Calculated properties

| Compound | Symmetry | Method | Result | expt. |
|---|---|---|---|---|
| MnNbP2 | P-3m1 | MACE-MPA-0 (machine-learned potential) | C44 165.3 GPa; Poisson's ratio ν_H in the Hill approximation 0.241; longitudinal sound speed in the polycrystalline material 6.660 km s⁻¹; polycrystalline shear wave velocity 3.889 km s⁻¹; elastic Debye temperature θ_D 529.8 K | - |
| In6N2As3Sb | P3m1 | PET-MAD-S 1.6 (machine-learned potential) | C44 22.95 GPa; Poisson's ratio ν_H in the Hill approximation 0.330; Vickers hardness H_V from an empirical formula 3.746 GPa; longitudinal sound speed in the polycrystalline material 4.047 km s⁻¹; polycrystalline shear wave velocity 2.037 km s⁻¹; elastic Debye temperature θ_D 233.8 K | - |
| In2GaSb3 | P3m1 | PET-OMAD-S (machine-learned potential) | C44 19.74 GPa | - |
| CoPt3Ni2Si3 | P3m1 | MACE-MPA-0 (machine-learned potential) | C44 5.85 GPa; Poisson's ratio ν_H in the Hill approximation 0.444 | - |
| Ti4Ru2CN | P-3m1 | SevenNet-0 (machine-learned potential) | C44 56.04 GPa; Poisson's ratio ν_H in the Hill approximation 0.388; longitudinal sound speed in the polycrystalline material 7.028 km s⁻¹; polycrystalline shear wave velocity 3.009 km s⁻¹; elastic Debye temperature θ_D 432.1 K | - |
| Ba2BiVO6 | I4/m | PET-OMat-S (machine-learned potential) | C44 25.26 GPa; Poisson's ratio ν_H in the Hill approximation 0.344; longitudinal sound speed in the polycrystalline material 5.153 km s⁻¹; polycrystalline shear wave velocity 2.511 km s⁻¹; elastic Debye temperature θ_D 338.8 K | - |
| Rh | Fm-3m | PBE | C44 186.2 GPa; Poisson's ratio ν_H in the Hill approximation 0.251; longitudinal sound speed in the polycrystalline material 6.172 km s⁻¹; polycrystalline shear wave velocity 3.556 km s⁻¹; elastic Debye temperature θ_D 487.4 K | C44 = 184.1 GPa (single crystal, 300 K), Poisson's ratio = 0.26 (polycrystal, 295 K), longitudinal speed of sound = 6.194 km/s (298 K), transverse speed of sound = 3.47 km/s, Debye temperature = 480 K (low-temperature value) |
| NbSiC2 | P-4m2 | PET-OMat-S (machine-learned potential) | C44 31.30 GPa | - |